Calculated properties

Task: estimate the PBEsol result for the (001) surface plane of NaCl-type yttrium monoantimonide (thickness t = 6.1 Å).
Answer: vacuum work function 3.99 eV

Measurements on Lu (P63/mmc) find a work function of 3.3 eV (experimental value quoted from Michaelson's 1977 compilation).
Q: What does r2SCAN give for the (112̄0) surface plane of lutecium (Lu) (space group P6₃/mmc) (thickness t = 6.9 Å)?
A: The vacuum work function is 3.09 eV.

When Sr (Fm-3m) is measured, the work function is 2.7 eV (photoelectric, photocathode table).
Q: What does PBEsol give for the (001) surface plane of strontium (Sr) (space group Im3̄m) (thickness t = 21.0 Å)?
A: The vacuum work function is 2.54 eV.

Task: estimate the PBE result for a (100)-cut slab of MoNb (≈8 Å thick, Mo → Ta substitution at the outermost Mo sites).
Answer: vacuum work function 3.79 eV

In experiments on V (bcc, Im-3m), the work function is 4.11 eV (photoelectric).
Task: estimate the PBE result for the (110) surface plane of bcc vanadium metal (thickness t = 8.5 Å).
Answer: vacuum work function 4.76 eV

Task: estimate the revPBE result for the (100) surface of PdAg3 (space group I4/mmm) (8.2 Å film).
Answer: vacuum work function 4.31 eV

Task: estimate the MS2 result for the (110) surface plane of Sn₄Cu (space group Ccce) (thickness t = 5.5 Å).
Answer: vacuum work function 4.41 eV

Q: What does PBE give for the (001) surface of FeNiSi2 (space group P21) (8.9 Å film) (remark: doubtful)?
A: The vacuum work function is 4.59 eV.

Q: What does PBE give for the (101) surface plane of NiZr₂ (space group I4/mcm) (thickness t = 10.0 Å)?
A: The vacuum work function is 2.91 eV.

Q: What does rev-vdW-DF2 give for the (010) surface plane of PdSeS (space group Pca2₁) (thickness t = 17.6 Å)?
A: The vacuum work function is 4.51 eV.

Q: What does LDA give for a (0001)-cut slab of Cd₃Sc (≈10 Å thick, Cd → Ag substitution at the outermost Cd sites)?
A: The vacuum work function is 4.12 eV.

Task: estimate the PBEsol result for a (110)-cut slab of TaTiSi₄ (~8 Å thick, indexed on the ordered crystal's axes, outermost Si replaced by Ge).
Answer: vacuum work function 4.26 eV